Calculations on MnRh₂Al₃ (No. 123) (on the lattice of MnCo2Al3) with r2SCAN meta-GGA (remark: without LO-TO splitting) yield a highest-frequency Γ mode without LO–TO splitting of 463 1/cm. Calculations on Rb₂Li₂ThO₄ (No. 12) with DFT (PBEsol) (remark: without LO-TO splitting) yield a highest-frequency Γ mode without LO–TO splitting of 559 1/cm. Calculations on HfPt₃B (No. 221) (on the lattice of HfRh3B) with AM05 (remark: without LO-TO splitting) yield a highest-frequency Γ mode without LO–TO splitting of 660 1/cm. With rVV10, we obtain for CuAlCOCl₄ (No. 2) (+1% uniaxial strain along [100]) (remark: without LO-TO splitting) a highest-frequency Γ mode without LO–TO splitting of 2078 1/cm. Calculations on TiAl₃ (No. 221) (at 12 GPa) with MACE-MPA-0 (machine-learned potential) (remark: without LO-TO splitting) yield a highest-frequency Γ mode without LO–TO splitting of 398 1/cm. Calculations on SrScZn₄ (No. 47) (on the lattice of CaScZn4) with DFT (PBEsol) (remark: without LO-TO splitting) yield a highest-frequency Γ mode without LO–TO splitting of 247 1/cm. Calculations on In₂Ga₄P₃Sb₃ (No. 156) (on the lattice of In2Ga4As3Sb3) with PET-OMat-S (machine-learned potential) (remark: without LO-TO splitting) yield a highest-frequency Γ mode without LO–TO splitting of 314 1/cm. Calculations on VS₂ (No. 194) with r²SCAN+D3(BJ) (remark: without LO-TO splitting) yield a highest-frequency Γ mode without LO–TO splitting of 444 1/cm. Measurements on VS2 (P-3m1) find a highest zone-centre phonon of 390 cm⁻¹ (powder, 5 K, far-infrared absorption in a CsI pellet). Calculations on Pb₃MgSe₂Te₂ (No. 160) (+2% biaxial strain in the (10-10) plane, other dimensions held) with r2SCAN meta-GGA (remark: without LO-TO splitting) yield a highest-frequency Γ mode without LO–TO splitting of 203 1/cm. With PET-OMat-S (machine-learned potential), we obtain for BaSrAgBi (No. 216) (at 6 GPa) (remark: without LO-TO splitting) a highest-frequency Γ mode without LO–TO splitting of 113 1/cm. Calculations on Rh2NiIn4 (I4/mmm) with HSE06 hybrid DFT (remark: without LO-TO splitting) yield a highest-frequency Γ mode without LO–TO splitting of 227 1/cm. Calculations on SeTe₂ (No. 1) (-0.5% biaxial strain in the (001) plane) with r²SCAN+D3(BJ) (remark: without LO-TO splitting) yield a highest-frequency Γ mode without LO–TO splitting of 176 1/cm. With HSE06+D3(BJ), we obtain for LaSc₂H₃At₆ (No. 8) (remark: without LO-TO splitting) a highest-frequency Γ mode without LO–TO splitting of 1000 1/cm. Calculations on Zn₂PbO₄ (No. 227) (on the lattice of Ni2PbO4) with r2SCAN meta-GGA (remark: without LO-TO splitting) yield a highest-frequency Γ mode without LO–TO splitting of 663 1/cm. Calculations on As₂O₃ (No. 160) with rev-vdW-DF2 (remark: doubtful: it relaxed to a cell whose proportions differ from the given one's by over 8%; without LO-TO splitting) yield a highest-frequency Γ mode without LO–TO splitting of 739 1/cm. Experiment gives As2O3 (P21/c) a highest zone-centre phonon of 814 cm⁻¹ (Raman). With DFT (PBEsol), we obtain for FrRb₂TaO₄ (No. 121) (+2% biaxial strain in the (001) plane, other dimensions held) (remark: without LO-TO splitting) a highest-frequency Γ mode without LO–TO splitting of 810 1/cm.